Simulation summary

With PET-OMat-S (machine-learned potential), we obtain for Mn6SnGeC2 (P4/mmm) (-1.5% biaxial strain in the (001) plane) a cell volume per atom of 11 Å³ per atom.
With PBEsol, we obtain for Cu2InAlSe4 (I-4) (-3% uniaxial strain along [100]) a cell volume per atom of 23 Å³ per atom.
Calculations on Si4CGe3 (Amm2) (+3% uniaxial strain along [100]) with PBEsol yield a cell volume per atom of 18 Å³ per atom.
Calculations on YInGa2N4 (R3m) with PET-MAD-S 1.6 (machine-learned potential) yield a cell volume per atom of 11 Å³ per atom.
Calculations on Mg2Ni3P (R-3m) (+1.5% uniaxial strain along [0001]) with MACE-MPA-0 (machine-learned potential) yield a cell volume per atom of 13 Å³ per atom.
Calculations on orthorhombic GeS (Pnma) (+1.2% biaxial strain in the (100) plane) with rev-vdW-DF2 yield a cell volume per atom of 21 Å³ per atom. Experiment gives unstrained GeS (Pnma) a volume of 20.48 Å³/atom (diffraction).
Calculations on Sc2InGaO6 (R3) with PBE yield a cell volume per atom of 12 Å³ per atom.
With PET-MAD-S 1.6 (machine-learned potential), we obtain for Sn2GeTe3 (P-3m1) a cell volume per atom of 30 Å³ per atom.
With PBEsol, we obtain for CuPt-ordered In2SbAs a cell volume per atom of 31 Å³ per atom.
With PBE, we obtain for ScInN2 (C2/m) (-0.8% uniaxial strain along [001]) a cell volume per atom of 12 Å³ per atom.
With PBEsol, we obtain for WPtPd (Imm2) (-1.2% biaxial strain in the (001) plane) a cell volume per atom of 15 Å³ per atom.
With LDA, we obtain for Pb2Se2VO8Cl (P21) (at 6 GPa) a cell volume per atom of 14 Å³ per atom. In experiments on Pb2Se2VO8Cl (P21) at ambient pressure, the volume is 15.75 Å³/atom (293 K, diffraction).
With PET-MAD-S 1.6+D3(BJ) (machine-learned potential), we obtain for CuI (P4/nmm) a cell volume per atom of 26 Å³ per atom. In experiments on CuI (F-43m), the volume is 29.08 Å³/atom (diffraction).
With PET-MAD-S 1.6 (machine-learned potential), we obtain for WTiCSi (R3m) a cell volume per atom of 13 Å³ per atom.
With r2SCAN, we obtain for Rh5B4 (P63/mmc) (-1.5% uniaxial strain along [11-20]) a cell volume per atom of 11 Å³ per atom. Measurements on unstrained Rh5B4 (P63/mmc) find a volume of 10.72 Å³/atom (diffraction).
Calculations on Ba3FeO4F (I4/mcm) with PBE+U yield a cell volume per atom of 18 Å³ per atom.
Calculations on WAu (Pm-3m) with PBEsol yield a cell volume per atom of 16 Å³ per atom.
Calculations on RbPbI2Br (Pmmm) with optB88-vdW yield a cell volume per atom of 44 Å³ per atom.
Calculations on RuPt (P-6m2) (at 4 GPa) with AM05 yield a cell volume per atom of 14 Å³ per atom.
With LDA, we obtain for Ga2AlAs3 (Imm2) (+1% biaxial strain in the (001) plane) a cell volume per atom of 22 Å³ per atom.
Calculations on Ta2NbVO10 (Pm) (+2% uniaxial strain along [100]) with PBE yield a cell volume per atom of 14 Å³ per atom.
With PBE, we obtain for K2AuYCl6 (Fm-3m) a cell volume per atom of 31 Å³ per atom.
Calculations on YGaAl2N4 (P3m1) with PW91 yield a cell volume per atom of 13 Å³ per atom.
With PBEsol, we obtain for CdHgZn2S4 (P3m1) (+3% biaxial strain in the (0001) plane) a cell volume per atom of 23 Å³ per atom.